First-principles data

According to derived from strained cells' stresses (r²SCAN+rVV10), Cs2AuBi (Cmcm) (temperature: 600, carriers: electrons, doping: 19) has a longitudinal sound velocity of 1.8 km/s.
At the HSE06 level, InSbSe3 (R3m) shows a calculated smallest direct gap of 1.06 eV. In experiments on InSbSe3 (Pnma), the band gap is 0.92 eV (optical measurement).